DFT results

According to HSE06, Se2 Te1 Zn3 in Imm2, #44 has a V/N of 25.0 Å^3/atom.

According to rev-vdW-DF2, N4 Sc3 Zr2 in P-3m1, #164 has a V/N of 13.1 Å^3/atom.

At the r2SCAN level, Gd1 O4 V1 in I4<sub>1</sub>/a, #88 shows a V/N of 12.2 Å^3/atom. As measured, Gd1 O4 V1 (I41/amd) has a volume of 13.86 Å³/atom (293 K, diffraction).

At the HSE06 level, LuInO3 in Ibca shows a V/N of 13.6 Å^3/atom.

According to r2SCAN, B1 Ni2 in I4/mcm, #140 has a V/N of 8.5 Å^3/atom. Experimentally, it has a volume of 8.82 Å³/atom (diffraction).

At the PBEsol level, Rh2TaGa in Fm-3m shows a V/N of 14.7 Å^3/atom.

At the r2SCANh level, Al1 In2 P3 in I-4m2, #119 shows a V/N of 23.7 Å^3/atom.

According to r2SCAN, Ca3 Pb4 Pr2 in P2<sub>1</sub>/c, #14 has a V/N of 31.6 Å^3/atom.

At the r2SCAN level, Ga1 Li1 S4 Zn2 in I-42m, #121 shows a V/N of 19.7 Å^3/atom.

At the r2SCAN level, Hg6 Th1 in P4/mmm, #123 shows a V/N of 25.7 Å^3/atom.

At the HSE06 level, Ca2 O8 P2 Sr1 in R-3m, #166 shows a V/N of 11.9 Å^3/atom.

At the r2SCAN+rVV10 level, F6 Pd1 Y1 in P-1, #2 shows a V/N of 14.0 Å^3/atom.